{"compound": "PdRb₂F₂Br₂", "space_group": "Pmm2", "method": "SevenNet-0 (machine-learned potential)", "cell volume per atom [Å³/atom]": 29.1}
{"compound": "BiCa₂ScO₆", "space_group": "R3", "system": "applied [0001]–[112̄0] shear of +3.38%", "method": "M06-SX", "calculated smallest valence-to-conduction band gap at the same k-point [eV]": 4.554}
{"compound": "InGa2Ge", "space_group": "P4/mmm", "method": "r2SCAN", "remark": "doubtful", "lowest optical phonon frequency at Γ (imaginary shown as negative) [cm-1]": -45.30}
{"compound": "PdPt₄MgSb", "space_group": "P4/mmm", "method": "PBEsol", "K0 [GPa]": 186}
{"compound": "Sb₄Se₄I₃Cl", "space_group": "Cm", "method": "evGW0@r²SCAN", "calculated smallest valence-to-conduction band gap at the same k-point [eV]": 1.101}
{"compound": "β-ZrSi", "space_group": "Cmcm", "system": "+2.4% uniaxial strain along [010]", "measured": "unstrained ZrSi (Cmcm): volume = 17.49 Å³/atom (diffraction)", "method": "r²SCAN+SOC", "cell volume per atom [Å³/atom]": 17.9}
{"compound": "GeSnS₃Te", "space_group": "P3m1", "method": "r²SCAN+rVV10", "formation energy from the elements [eV atom⁻¹]": -0.25}
{"compound": "KB₂AsO₆", "space_group": "R3̄", "method": "PBEsol", "static dielectric constant ε0": 7.0}
{"compound": "ZnTe", "space_group": "F-43m", "system": "+2.4% uniaxial strain along [110], other dimensions held", "measured": "unstrained ZnTe (F-43m): band gap = 2.26 eV (298 K)", "method": "HSE06", "calculated bandgap energy [eV]": 2.04}
{"compound": "Nb₅Ta₂Ti", "space_group": "I4/mmm", "system": "at the lattice parameters of TiTa₂W₅", "method": "PBEsol", "electronic density of states near the Fermi level (within about 0.2 eV) [states/eV per atom]": 1.373}
{"compound": "MnTe (manganese telluride)", "space_group": "Cmc2₁", "system": "+1.2% isotropic strain within the (100) plane", "measured": "unstrained MnTe (NiAs type, P63/mmc): ordered moment = 5 μB (for Mn)", "method": "r2SCAN", "maximum phonon frequency at Γ (simulation cell) [cm-1]": 186.4, "largest local magnetic moment (spin contribution) [μ_B]": 4.492, "strain energy [meV/atom]": 1.646, "mean in-plane stress σ∥ (positive = tensile) [GPa]": 0.704}
{"compound": "CoSc3N", "space_group": "Pm-3m", "method": "PET-OMat-S (machine-learned potential)", "longitudinal wave speed cL in a polycrystal [km/s]": 6.367, "transverse acoustic velocity vT in polycrystalline form [km/s]": 3.441, "elastic Debye temperature θD [K]": 450.1}
{"compound": "Sn₂MgS₂Se", "space_group": "Immm", "method": "r2SCAN", "formation energy from the elements [eV atom⁻¹]": -0.75}
{"compound": "Cu₂Y₂Zn₂As₃P", "space_group": "Cm", "system": "-2% isotropic strain within the (001) plane", "method": "r2SCAN", "strain energy [meV/atom]": 6.025, "mean in-plane stress σ∥ (positive = tensile) [GPa]": -2.569}
{"compound": "Cu₃TaTi₄", "space_group": "P4/mmm", "method": "r²SCAN+rVV10", "electronic density of states near the Fermi level (within about 0.2 eV) [states/eV per atom]": 1.244}
{"compound": "AuHfCl₆", "space_group": "P1̄", "method": "rVV10", "remark": "without LO-TO splitting", "highest Γ-point phonon frequency [cm-1]": 334}
{"compound": "AuSeO3", "space_group": "P-1", "method": "rVV10", "K0 [GPa]": 27}
{"compound": "BiSnBa₂O₆", "space_group": "Fm3̄m", "method": "r2SCAN", "unit cell dimension a [Å]": 8.523, "crystal density [g/cm^3]": 7.492, "average nearest-neighbour interatomic distance [Å]": 2.268}
{"compound": "BiLaNa₂TeS₃", "space_group": "Pm", "system": "+1% uniaxial deformation along [001]", "method": "r2SCAN", "strain energy [meV/atom]": 0.475, "stress along the uniaxial loading direction (positive for tension) [GPa]": 0.567}
{"compound": "Ac₂Ba₂O₄IBr", "space_group": "Amm2", "method": "BEEF-vdW", "formation energy from the elements [eV atom⁻¹]": -2.98}
{"compound": "BaHfAs2O8", "space_group": "C2/m", "method": "evGW@r²SCAN", "calculated bandgap energy [eV]": 7.69}
{"compound": "In4SnO8", "space_group": "C2/m", "system": "-2.4% uniaxial strain along [001]", "method": "LMBJ", "calculated bandgap energy [eV]": 3.38}
{"compound": "Si₃Ge₂Sn", "space_group": "I4̄m2", "system": "-2.4% uniaxial deformation along [001]", "method": "LDA", "strain energy [meV/atom]": 3.773, "stress along the uniaxial loading direction (positive for tension) [GPa]": -2.087}
{"compound": "AgTe₂S", "space_group": "Cm", "method": "PBEsol", "K0 [GPa]": 44}